crystal, symmetry, theory, result, lab value
tetragonal PrMo2Si2C, P4/mmm, r2SCAN, a-axis length 4.224 Å; c-axis lattice parameter 5.445 Å; ρ_calc 6.853 g/cc; mean distance to the closest neighbouring atom 2.318 Å; minimum distance from Mo to its nearest neighbors 2.112 Å; longest Mo–X distance (X = first-shell neighbor) 2.112 Å, "a = 4.214, c = 5.409 Å (tetragonal CeCr2Si2C-type)"
monoclinic AlBiO3, C2/m, r2SCAN, a-axis length 9.663 Å; unit-cell edge length b 3.869 Å; c-axis lattice parameter 6.582 Å; ρ_calc 7.766 g/cc; mean distance to the closest neighbouring atom 1.938 Å; β (conventional cell) 99.21 deg, "AlBiO3 (perovskite, R3c): density 8.201 g/cm³ (from unit-cell volume)"